DFT results

| Compound | Symmetry | Case | Functional | Remark | Result | observed |
|---|---|---|---|---|---|---|
| hafnium zirconate | - | film with its surfaces parallel to the (010) planes, ~7 Å slab cut parallel to {100} of the tetragonal parent structure, with S occupying the outermost O sites | PBE | - | work function 4.51 eV | - |
| M'-type yttrium orthotantalate | - | - | HSE06@PBE | - | computed band gap 5.93 eV | optical gap = 5.1 eV (at an unstated temperature, from absorption and luminescence, on a powder) |
| GeSi5C5Sn | P3m1 | In substituting for Si (site 1 of 5), 1 in 15 | PBEsol | - | lattice constant a 3.263 Å; lattice constant c 16.77 Å; mean distance from the doped site to its 4 nearest neighbours 2.217 Å; change in volume per atom 2.881 % | - |
| Cd3SeS2 | Imm2 | - | PBEsol | - | energy of formation -0.62 eV per atom | - |
| CuPt-ordered InGaAs2 | R3m | (11-20) facet, d_slab = 8.3 Å | revTPSS | - | computed smallest direct gap 1.169 eV | Ga0.5In0.5As (alloy, F-43m): band gap = 0.72 eV (polycrystal, 300 K, direct, n = 5e16 to 2.5e18 cm-3, photoconductivity) |
| Sr4HfTiZr2O12 | P4/m | - | PBEsol+U | doubtful | hole mass (harmonic mean over directions) 2.005 m_e | - |
| carbon | Fd-3m | substitutional silicon atom, substituted fraction x = 1/54 | LDA | doubtful: it includes the strain energy of another functional's geometry | substitution energy 4.23 eV | - |
| SnSi3 | Cm | - | r2SCAN | - | computed band gap 0.35 eV | - |
| NbWMo | - | film with its surfaces parallel to the (010) planes, approximately 9 Å thick, indexed in the ordered unit cell, with Co on the outermost Mo sites | revPBE | - | net moment 0.16 μB per atom | - |
| Ge4BiSb3Te10 | Pm | - | PBE0 | doubtful: it includes the strain energy of another functional's geometry | energy of mixing from Ge2Sb2Te5 and Ge2Bi2Te5 in the Cm structure -0.372 meV/atom | - |
| RuIr | R-3m | (11-20) surface, 8.1 Å film | revPBE | - | density of states within about 0.2 eV of the Fermi level 1.341 states/eV per atom | - |
| MgZn2Cd2O5 | Cm | - | PBEsol | - | hole mass (harmonic mean over directions) 0.327 m_e; energy of mixing from MgZn4O5 and MgCd4O5 in the Cm structure 9.052 meV/atom | - |
| CuAlSiSe4 | I-4 | neutral Se-on-Si antisite, 35-atom cell | HSE06 | - | computed widest gap near the Fermi level 1.485 eV; computed gap between filled and empty levels 1.485 eV | - |
| Hf5Te4 | I4/m | - | PET-OMAD-S (machine-learned potential) | - | volume 23.4 Å³ per atom | - |
| TaNb3Mo2 | P-3m1 | - | SevenNet-0 (machine-learned potential) | - | energy of formation -0.18 eV per atom | - |
| beta-gallium sesquioxide | - | (100) facet, d_slab = 11.9 Å | LDA | - | computed smallest direct gap 2.119 eV | bulk Ga2O3 (β, C2/m): smallest direct gap = 4.9 eV (ARPES) |
| boron nitride | P-6m2 | ultrathin sheet, 3-layer-thick film | rev-vdW-DF2 | - | mean distance to the nearest neighbour 1.449 Å; height between the outermost atoms 6.542 Å; mean spacing of the layers 3.271 Å | - |
| hcp Ru | P63/mmc | (0001) surface, 8.6 Å film | PBE | - | surface energy 2.68 J/m² | - |
| orthorhombic barium difluoride | - | (001) facet, d_slab = 12.0 Å | HSE03 | - | computed band gap 7.31 eV | bulk BaF2 (Fm-3m): band gap = 10.5 eV |
| PdAuSn8 | C222 | (010) facet, d_slab = 17.6 Å | PBEsol | - | density of states within about 0.2 eV of the Fermi level 0.469 states/eV per atom | - |
| GeNiSi | F-43m | (110) facet, d_slab = 7.9 Å | PBE | - | mean distance to the nearest neighbour 2.381 Å; distance between the film's outermost nuclei 6.169 Å; shortest distance between two atoms 2.304 Å | - |
| zinc blende germanium carbide | - | - | HSE06 | - | computed widest gap near the Fermi level 2.412 eV; computed gap between filled and empty levels 2.412 eV | - |
| SrBaH4 | P4/mmm | (101) surface, 3.5 Å film | PBE | - | computed band gap 2.52 eV | - |
| NaLiTa2O6 | R3 | - | PBEsol | - | mean electron mass 0.87 electron masses | - |